Computed values

Calculations on Al2B4N5P in Amm2, no. 38 with PET-MAD-S 1.6+D3(BJ) (machine-learned potential) (remark: without LO-TO splitting) yield a highest optical phonon frequency at Γ of 1689 cm^-1. With PBE, we obtain for 4H-SiC (-0.75% equibiaxial strain in (0001)) (remark: without LO-TO splitting) a highest optical phonon frequency at Γ of 902 cm^-1. As measured, unstrained SiC (3C (zinc blende), F-43m) has a highest zone-centre phonon of 797.5 cm⁻¹ (292 K, FTIR reflectance). With optB88-vdW, we obtain for GeSiO4 in Cmmm, no. 65 (remark: without LO-TO splitting) a highest optical phonon frequency at Γ of 854 cm^-1. With PET-OMat-S (machine-learned potential), we obtain for InAlN2 in R-3m (remark: without LO-TO splitting) a highest optical phonon frequency at Γ of 584 cm^-1. Calculations on α-GeTe in R3m (+1.5% biaxial strain in the (0001) plane) with PBE (remark: without LO-TO splitting) yield a highest optical phonon frequency at Γ of 129 cm^-1. In the lab, unstrained GeTe (rhombohedral, R3m) shows a highest zone-centre phonon of 122 cm⁻¹ (A1 mode, Raman). With PET-OMat-S (machine-learned potential), we obtain for MnPdNiIn in F-43m, no. 216 (remark: without LO-TO splitting) a highest optical phonon frequency at Γ of 190 cm^-1. Calculations on ScPb2TaO6 in Amm2 (+1% uniaxial strain along [001]) with MACE-MPA-0 (machine-learned potential) (remark: without LO-TO splitting) yield a highest optical phonon frequency at Γ of 713 cm^-1. In the lab, unstrained ScPb2TaO6 (Fm-3m) shows a highest zone-centre phonon of 830 cm⁻¹ (Raman scattering). With PBEsol, we obtain for full-Heusler MnRh2Sn (remark: without LO-TO splitting) a highest optical phonon frequency at Γ of 215 cm^-1.